Calculated properties

When Al5P4As (Cm) is calculated with DFT (r2SCAN), the lattice parameter a is 6.749 Å, the b is 19.49 Å and the cell parameter along the c axis is 3.899 Å.

We ran DFT (LDA) on Au (I4/mmm) and found that its lattice parameter a is 3.424 Å, its cell parameter along the c axis is 2.846 Å, its calculated density is 19.60 g/cm3, its mean nearest-neighbour (NN) spacing is 2.808 Å and its separation of the closest pair of atoms is 2.808 Å. Experimentally, Au (fc cubic, Fm-3m) has a density of 19.3 g/cm³ (293 K).

When a Cu-for-Fe substitution in C16 Zr2Fe (site fraction 1/8) is calculated with DFT (r2SCAN), the lattice parameter a is 6.276 Å, the cell parameter along the c axis is 5.694 Å, the average nearest-neighbor distance at the 10-coordinate dopant site is 2.780 Å and the relative change in mean atomic volume is 0.633 %.

We ran rev-vdW-DF2 on LiFeI4 (C2/m, monoclinic) and found that its lattice parameter a is 13.48 Å, its b is 3.998 Å, its cell parameter along the c axis is 7.023 Å, its calculated density is 5.118 g/cm3, its mean nearest-neighbour (NN) spacing is 2.767 Å and its lattice angle β of the conventional cell is 102.1 deg.

We ran DFT-PBEsol on a Nb-for-vanadium substitution in VZn3 (Pm-3m, cubic) (site fraction 1/8) and found that its lattice parameter a is 3.782 Å, its average nearest-neighbor distance at the 12-coordinate dopant site is 2.714 Å and its relative change in mean atomic volume is 1.279 %.

We ran DFT (r2SCAN) on a Hf-for-vanadium substitution in VTiSi2 (Cmmm, orthorhombic) (site fraction 1/8) and found that its lattice parameter a is 3.508 Å, its b is 4.271 Å, its cell parameter along the c axis is 7.441 Å, its average nearest-neighbor distance at the 12-coordinate dopant site is 2.783 Å and its relative change in mean atomic volume is 2.485 %.

We ran DFT-PBEsol on a Co-for-Si substitution (next to 1 Si and 3 Sn) in ordered Si0.5Sn0.5 (P3m1, trigonal) (site fraction 1/12) and found that its lattice parameter a is 4.113 Å, its cell parameter along the c axis is 10.71 Å, its average nearest-neighbor distance at the 4-coordinate dopant site is 2.345 Å and its relative change in mean atomic volume is -2.244 %.

When CrSe (P63/mmc) is calculated with DFT-PBEsol (remark: not the ground state), the lattice parameter a is 3.674 Å, the cell parameter along the c axis is 5.783 Å, the calculated density is 6.433 g/cm3, the mean nearest-neighbour (NN) spacing is 2.567 Å and the separation of the closest pair of atoms is 2.567 Å. When it is measured, a = 3.68, c = 6.02 Å (NiAs type, given for 50-53.5 at% Se) and the density is 6.1 g/cm³ (hexagonal, 298 K).

We ran DFT (LDA) on CuO (P42/mmc, tetragonal) and found that its lattice parameter a is 2.860 Å, its cell parameter along the c axis is 5.057 Å, its calculated density is 6.387 g/cm3, its mean nearest-neighbour (NN) spacing is 1.909 Å and its separation of the closest pair of atoms is 1.909 Å. Experimentally, CuO (tenorite, C2/c) has a density of 6.4 g/cm³.

When CaBe2P2 (C2/m, monoclinic) is calculated with DFT-PBE, the lattice parameter a is 6.478 Å, the b is 3.741 Å, the cell parameter along the c axis is 6.610 Å, the calculated density is 2.489 g/cm3, the mean nearest-neighbour (NN) spacing is 2.362 Å and the average distance d_avg from P to the 4 nearest atoms is 2.242 Å.

We ran DFT (r2SCAN) on a Ga-for-Si substitution in WTiSi2 (P-6m2, hexagonal) (with 5.56% gallium) and found that its lattice parameter a is 2.949 Å, its cell parameter along the c axis is 7.895 Å, its average nearest-neighbor distance at the 12-coordinate dopant site is 2.786 Å and its relative change in mean atomic volume is 0.200 %.

When TaNbCN (R3m, rhombohedral) is calculated with DFT-PBEsol, the lattice parameter a is 3.125 Å, the cell parameter along the c axis is 15.37 Å, the calculated density is 11.49 g/cm3, the mean nearest-neighbour (NN) spacing is 2.179 Å and the separation of the closest pair of atoms is 2.154 Å.

We ran DFT-PBE on a H-for-O substitution in alpha-Al2O3 (R-3c, rhombohedral) (site fraction 1/24) and found that its lattice parameter a is 4.802 Å, its cell parameter along the c axis is 13.27 Å, its average nearest-neighbor distance at the 4-coordinate dopant site is 1.993 Å and its relative change in mean atomic volume is 1.019 %.

We ran DFT-PBE on P substituting for Si (site 4 of 4) in SnGe7Si4 (Cm) (25% P) and found that its lattice parameter a is 15.01 Å, its b is 4.124 Å, its cell parameter along the c axis is 9.534 Å, its average nearest-neighbor distance at the 4-coordinate dopant site is 2.434 Å and its relative change in mean atomic volume is 0.127 %.

We ran PBE+D3(BJ) on Sb substituting for Se in 3R-MoSSe (R3m) (25% Sb) and found that its lattice parameter a is 3.251 Å, its cell parameter along the c axis is 18.16 Å, its average nearest-neighbor distance at the 3-coordinate dopant site is 2.745 Å and its relative change in mean atomic volume is 0.413 %.

We ran DFT (LDA) on Ru3IrO8 (P2/m, monoclinic) and found that its lattice parameter a is 4.422 Å, its b is 3.094 Å, its cell parameter along the c axis is 8.855 Å and its lattice angle β of the conventional cell is 90.03 deg.

We ran DFT-PBE on ordered Ti2In0.5Al0.5N (P-6m2, hexagonal) and found that its lattice parameter a is 3.043 Å and its cell parameter along the c axis is 13.86 Å.

When YScInN3 (Imm2, orthorhombic) is calculated with DFT (r2SCAN), the lattice parameter a is 3.327 Å, the b is 4.728 Å and the cell parameter along the c axis is 9.892 Å.

When ScCoSi (Pnma, orthorhombic) is calculated with DFT (LDA), the lattice parameter a is 6.345 Å, the b is 3.930 Å, the cell parameter along the c axis is 6.634 Å, the calculated density is 5.299 g/cm3, the mean nearest-neighbour (NN) spacing is 2.404 Å and the separation of the closest pair of atoms is 2.282 Å. When ScCoSi (Pnma) is measured, a = 6.401 Å (powder, Guinier X-ray diffraction, on the paper's own axes).

When MnBi (P63/mmc, hexagonal) is calculated with DFT-PBEsol, the lattice parameter a is 4.225 Å, the cell parameter along the c axis is 5.627 Å, the calculated density is 10.07 g/cm3, the mean nearest-neighbour (NN) spacing is 2.815 Å and the separation of the closest pair of atoms is 2.814 Å. When it is measured, a = 4.3, c = 6.12 Å (NiAs type) and the density is 8.8 g/cm³ (hexagonal).

When L10 CoNi (P4/mmm) is calculated with DFT-PBEsol, the lattice parameter a is 2.424 Å, the cell parameter along the c axis is 3.530 Å, the calculated density is 9.412 g/cm3, the mean nearest-neighbour (NN) spacing is 2.424 Å and the separation of the closest pair of atoms is 2.424 Å.

We ran DFT-PBEsol on a S-for-P substitution in ZnGeP2 (P-4m2, tetragonal) (site fraction 1/16) and found that its lattice parameter a is 3.833 Å, its cell parameter along the c axis is 5.420 Å, its average nearest-neighbor distance at the 4-coordinate dopant site is 2.411 Å and its relative change in mean atomic volume is 0.829 %.

We ran DFT-PBEsol on F substituting for O in HfO2 (P42/nmc) (under +0.5% of biaxial strain in the (001) plane, 25% F) and found that its lattice parameter a is 3.570 Å, its cell parameter along the c axis is 5.158 Å, its average nearest-neighbor distance at the 2-coordinate dopant site is 2.244 Å and its relative change in mean atomic volume is 0.736 %.

When HfTiSi2 (Pmn21) is calculated with DFT-PBEsol, the lattice parameter a is 3.688 Å, the b is 6.640 Å, the cell parameter along the c axis is 5.099 Å, the calculated density is 7.516 g/cm3, the mean nearest-neighbour (NN) spacing is 2.513 Å and the separation of the closest pair of atoms is 2.419 Å.

We ran DFT-PBE on PtNiGeSi (P21/m, monoclinic) and found that its lattice parameter a is 5.383 Å, its b is 3.573 Å, its cell parameter along the c axis is 6.089 Å, its calculated density is 10.05 g/cm3, its mean nearest-neighbour (NN) spacing is 2.388 Å and its lattice angle β of the conventional cell is 90.03 deg.

We ran DFT-PBEsol on Sr2TiMnO6 (P4/mmm, tetragonal) (remark: not the ground state) and found that its lattice parameter a is 5.410 Å, its cell parameter along the c axis is 3.858 Å, its calculated density is 5.501 g/cm3, its mean nearest-neighbour (NN) spacing is 2.060 Å and its average distance d_avg from Sr to the 12 nearest atoms is 2.713 Å.

When a Sb-for-Mg substitution (site 2 of 2) in Mg3B2S6 (Pnnm, orthorhombic) (with 16.7% antimony) is calculated with DFT-PBE, the lattice parameter a is 5.779 Å, the b is 6.862 Å, the cell parameter along the c axis is 10.59 Å, the average nearest-neighbor distance at the 6-coordinate dopant site is 2.743 Å and the relative change in mean atomic volume is 2.604 %.

We ran DFT-PBEsol on SnCSi6 (R3m) and found that its lattice parameter a is 7.471 Å and its cell parameter along the c axis is 9.263 Å.

When a Bi-for-Mg substitution (site 2 of 2) in Mg2CdZn3S6 (P3m1, trigonal) (site fraction 1/6) is calculated with DFT-PBE, the lattice parameter a is 3.983 Å, the cell parameter along the c axis is 19.74 Å, the average nearest-neighbor distance at the 4-coordinate dopant site is 2.800 Å and the relative change in mean atomic volume is 2.106 %.

We ran DFT-PBEsol on wurtzite ZnO (P63mc) and found that its lattice parameter a is 3.238 Å, its cell parameter along the c axis is 5.226 Å, its calculated density is 5.698 g/cm3, its mean nearest-neighbour (NN) spacing is 1.973 Å and its separation of the closest pair of atoms is 1.973 Å. In the lab, it shows a = 3.25, c = 5.21 Å (wurtzite, 300 K) and a density of 5.606 g/cm³ (bulk).

We ran DFT-PBEsol on a C-for-N substitution (site 2 of 4) in Ge2TiSiN4O2 (P1, triclinic) (with 12.5% carbon) and found that its lattice parameter a is 5.217 Å, its b is 5.531 Å, its cell parameter along the c axis is 5.533 Å, its average nearest-neighbor distance at the 3-coordinate dopant site is 1.911 Å and its relative change in mean atomic volume is 1.510 %.

When Ge3BrI5 (P3m1) is calculated with rVV10, the lattice parameter a is 4.256 Å and the cell parameter along the c axis is 20.38 Å.